{"compound": "zinc-blende GaP", "space_group": "F-43m", "system": "(110) surface, 9.7 Å film", "method": "PBEsol", "remark": "doubtful: it includes the strain energy of another functional's geometry", "surface energy [J/m²]": 0.88, "expt.": "surface energy 1.9 J/m² (zinc-blende, (110) face)"}
{"compound": "monoclinic yttrium tantalate", "space_group": "P21", "method": "MACE-MPA-0 (machine-learned potential)", "volume [Å³ per atom]": 12.3, "expt.": "YTaO4 (P2/c): volume 12.25 Å³/atom (diffraction)"}
{"compound": "orthorhombic GeO4PbSr", "space_group": "P212121", "method": "PBE", "formation energy [eV per atom]": -1.98}
{"compound": "tetragonal magnesium arsenide", "space_group": "P42/nmc", "system": "neutral vacancy on the arsenic sublattice (site 1 of 3), in the magnesium-rich limit, using a cell of 40 atoms", "method": "rSCAN", "remark": "doubtful: it includes the strain energy of another functional's geometry", "formation energy [eV]": 2.21}
{"compound": "MgZn3S2Se2", "space_group": "P3m1", "method": "PBEsol", "volume [Å³ per atom]": 21.6}
{"compound": "orthorhombic ordered Zr0.5Ti0.5H", "space_group": "Pmmm", "system": "neutral vacancy on the titanium sublattice, 32-atom supercell, referenced to the pure elements", "method": "PET-OMat-S (machine-learned potential)", "formation energy [eV]": 2.05}
{"compound": "orthorhombic CaGa(100)", "space_group": "Cmcm", "system": "d_slab = 7.9 Å", "method": "PBEsol", "work function [eV]": 3.05}
{"compound": "rhombohedral S8Sn3Ti", "space_group": "R-3m", "system": "neutral vacancy on the tin sublattice, supercell of 24 atoms", "method": "B3LYP", "computed widest gap near the Fermi level [eV]": 2.048, "computed gap between filled and empty levels [eV]": 2.048}
{"compound": "trigonal ordered In0.5Ga0.5Sb", "space_group": "P3m1", "method": "PBEsol", "remark": "doubtful", "elastic constant C44 [GPa]": 19.89, "Poisson's ratio (Hill average)": 0.298, "Vickers hardness (empirical estimate) [GPa]": 3.323, "longitudinal speed of sound in a polycrystal [km/s]": 3.675, "transverse speed of sound in a polycrystal [km/s]": 1.971, "elastic Debye temperature [K]": 207.8}
{"compound": "schiavinatoite (BNbO4)", "method": "SevenNet-l3i5 (machine-learned potential)", "volume [Å³ per atom]": 9.2, "expt.": "volume 8.81 Å³/atom (diffraction)"}
{"compound": "Zn3CdO4", "space_group": "P-43m", "method": "r2SCAN", "computed band gap [eV]": 0.69, "expt.": "Zn3CdO4 (alloy, P63mc): band gap 2.46 eV (film, near-band-edge luminescence)"}
{"compound": "Co3Fe2Ni", "space_group": "Pmm2", "system": "(110) surface, 6.0 Å film", "method": "PBEsol", "density of states within about 0.2 eV of the Fermi level [states/eV per atom]": 1.111, "spin polarisation near the Fermi level [%]": -70.94, "largest spin moment on one atom [μB]": 2.739}
{"compound": "ZrP2", "space_group": "Pnma", "system": "(010) surface, 5.3 Å film", "method": "PBE", "surface energy [J/m²]": 1.17}
{"compound": "β1-NiZn(110)", "system": "d_slab = 7.5 Å", "method": "LDA", "remark": "doubtful: it includes the strain energy of another functional's geometry", "surface energy [J/m²]": 2.66}
{"compound": "orthorhombic ordered Ta0.25Nb0.75Ru(010)", "space_group": "Cmmm", "system": "d_slab = 6.0 Å", "method": "RPBE", "work function [eV]": 3.86}
{"compound": "alpha′-Ag3In", "system": "neutral vacancy on the indium sublattice, supercell of 32 atoms", "method": "PBEsol", "remark": "doubtful", "density of states within about 0.4 eV of the Fermi level [states/eV per atom]": 0.287}
{"compound": "trigonal HfN3Zr2", "space_group": "P-3m1", "method": "PBEsol", "elastic constant C33 [GPa]": 442.2, "elastic constant C44 [GPa]": 209.1, "Poisson's ratio (Hill average)": 0.248, "longitudinal speed of sound in a polycrystal [km/s]": 7.216, "transverse speed of sound in a polycrystal [km/s]": 4.175, "elastic Debye temperature [K]": 608.8}
{"compound": "Ga2AlAs3", "space_group": "Imm2", "system": "(100) surface, 6.0 Å film", "method": "r2SCAN", "ionization energy [eV]": 5.39}
{"compound": "Ge5Si2C5", "space_group": "Pm", "method": "PBEsol", "density of states within about 0.4 eV of the Fermi level [states/eV per atom]": 0.090}
{"compound": "BiSb3Te6", "space_group": "Cm", "system": "neutral Te vacancy (site 2 of 6), 30-atom cell, from the pure elements", "method": "r2SCAN", "remark": "doubtful: it includes the strain energy of another functional's geometry", "formation energy [eV]": 1.47}
{"compound": "triclinic ordered In0.125Ga0.125Al0.75As", "space_group": "P1", "method": "PBEsol", "density [g/cm³]": 4.179, "mean distance to the nearest neighbour [Å]": 2.464, "lattice constant a [Å]": 7.017, "lattice constant b [Å]": 8.100, "lattice constant c [Å]": 8.100, "mean distance from Ga to its 4 nearest neighbours [Å]": 2.465}
{"compound": "tetragonal sodium tetraselenophosphate", "space_group": "P-421c", "method": "PBE", "lattice constant a [Å]": 7.357, "lattice constant c [Å]": 7.429, "density [g/cm³]": 3.435, "mean distance to the nearest neighbour [Å]": 2.527, "shortest distance between two atoms [Å]": 2.243}
{"compound": "hexagonal niobium disilicide(0001)", "system": "d_slab = 10.9 Å", "method": "LDA", "density of states within about 0.2 eV of the Fermi level [states/eV per atom]": 0.789}
{"compound": "diamond (carbon)", "system": "(111)-oriented surface, 8.2 Å film with H-terminated surfaces", "method": "HSE03", "computed band gap [eV]": 3.39, "expt.": "bulk C (diamond II, Fd-3m): band gap 5.47 eV"}